DFT results

Q: What does LDA give for IrAgCu2 (Pmm2, No. 25)?
A: The V/N is 13.2 Å3/atom.

Q: What does OFR2 give for Pb4MgS4Se (R-3m)?
A: The V/N is 24.6 Å3/atom.

Q: What does PET-MAD-S 1.6 (machine-learned potential) give for Hf4Si2CN (P-3m1, No. 164)?
A: The V/N is 15.2 Å3/atom.

Task: estimate the LDA result for CdMg3S2Te2 (Pm, No. 6).
Answer: V/N 27.3 Å3/atom

Task: estimate the HSE06 result for Rb2AcLaSe4 (P2/m, No. 10).
Answer: V/N 35.5 Å3/atom

Task: estimate the HSE12 result for CaPd2AsP3 (Imm2, No. 44) (+2.4% biaxial strain in the (001) plane).
Answer: V/N 20.3 Å3/atom

Q: What does PET-OMat-S (machine-learned potential) give for V2Os3 (I4/mmm, No. 139)?
A: The V/N is 14.1 Å3/atom.

Q: What does MACE-MPA-0 (machine-learned potential) give for AlB2P2As (Imm2) (-0.5% biaxial strain in the (100) plane)?
A: The V/N is 14.9 Å3/atom.

Q: What does rev-vdW-DF2 give for Na2MgHgF6 (R3, No. 146)?
A: The V/N is 13.9 Å3/atom.

Q: What does HSE06 give for LaGaAl (C2/m, No. 12)?
A: The V/N is 23.4 Å3/atom.

Task: estimate the N12 result for MgHfGa6 (P4/mmm, No. 123).
Answer: V/N 16.7 Å3/atom

Task: estimate the r²SCAN result for lead diselenide (Pa-3, No. 205) (-1.2% biaxial strain in the (111) plane).
Answer: V/N 31.3 Å3/atom

Task: estimate the r²SCAN result for rubidium auride (Fm-3m, No. 225).
Answer: V/N 42.2 Å3/atom
Experiment gives RbAu (Pm-3m) a volume of 34.64 Å³/atom (diffraction).

Task: estimate the HSE06 result for Mg4HgSTe4 (R3m, No. 160).
Answer: V/N 31.7 Å3/atom

Q: What does AM05 give for La2MgZnN (P4/mmm, No. 123) (at 4.5 GPa)?
A: The V/N is 20.9 Å3/atom.

Task: estimate the PET-OMAD-S (machine-learned potential) result for La2Pd2SiAs (P-6m2, No. 187).
Answer: V/N 21.7 Å3/atom

Task: estimate the SG4 result for Sr2HgAs2 (Cmc2_1, No. 36).
Answer: V/N 27.9 Å3/atom

Q: What does r²SCAN give for LaAlWO6 (P312)?
A: The V/N is 12.8 Å3/atom.

Q: What does r2SCAN+SOC give for InGa2AlP4 (I-42m, No. 121)?
A: The V/N is 21.6 Å3/atom.

Q: What does r²SCAN give for ScGeS (P4/nmm, No. 129)?
A: The V/N is 18.2 Å3/atom.

Q: What does r²SCAN give for 4H-silicon carbide?
A: The V/N is 10.3 Å3/atom.
As measured, SiC (R3m) has a volume of 10.36 Å³/atom (diffraction).

Task: estimate the PET-MAD-S 1.6+D3(BJ) (machine-learned potential) result for W2S3Se (Pm).
Answer: V/N 18.5 Å3/atom

Q: What does PET-OMAD-S (machine-learned potential) give for BaSr3Ni4Si4 (I4mm) (+1.5% biaxial strain in the (100) plane)?
A: The V/N is 24.7 Å3/atom.

Q: What does AM05 give for In2GaBAs4 (Pmm2)?
A: The V/N is 23.2 Å3/atom.

Q: What does PBEsol+D3(BJ) give for CaZnF4 (I4_1/a, No. 88)?
A: The V/N is 12.3 Å3/atom.
Experimentally, it has a volume of 13.00 Å³/atom (diffraction).

Q: What does HISS give for gadolinium scandate (Pnma, No. 62)?
A: The V/N is 12.4 Å3/atom.
Measurements on it find a volume of 12.47 Å³/atom (diffraction).

Task: estimate the PET-MAD-S 1.6 (machine-learned potential) result for TiVMo6 (P4/mmm, No. 123).
Answer: V/N 15.4 Å3/atom

Task: estimate the HSE06 result for HfCu3Se3S (R3m, No. 160).
Answer: V/N 23.5 Å3/atom

Task: estimate the rVV10 result for inverse perovskite Ti3InN (-2% biaxial strain in the (001) plane).
Answer: V/N 14.9 Å3/atom

Task: estimate the SevenNet-0 (machine-learned potential) result for TaPd3 (R-3m, No. 166).
Answer: V/N 15.6 Å3/atom
As measured, TaPd3 (I4/mmm) has a volume of 15.01 Å³/atom (diffraction).

Task: estimate the rVV10 result for 2H-VTe2 (P63/mmc).
Answer: V/N 26.4 Å3/atom
In the lab, VTe2 (C2/m) shows a volume of 24.47 Å³/atom (diffraction).

Task: estimate the PBEsol result for Sc2TeSe3 (P1, No. 1) (-3% biaxial strain in the (010) plane).
Answer: V/N 23.9 Å3/atom